First-principles data

According to DFT-PBEsol, Al3AsSb2 (P3m1) (at 1 GPa) has a calculated E_g (direct) of 0.431 eV.
According to GW (G₀W₀@r2SCAN), K3GeSe3 (C2/m) (-2.4% biaxial strain in the (010) plane) has a calculated E_g (direct) of 3.765 eV.
At the hybrid DFT (HSE06) level, AlNbO4 (Cmmm) (+1% biaxial strain in the (100) plane) shows a calculated E_g (direct) of 3.110 eV, an energy difference ΔE with respect to the unstrained lattice of 3.558 meV atom⁻¹ and an average in-plane stress (tensile positive) of 5.920 GPa.
According to DFT (r2SCAN), LaSF (P-6m2) has a calculated E_g (direct) of 2.029 eV. As measured, LaSF (P4/nmm) has an optical gap of 2.8 eV (at an unstated temperature).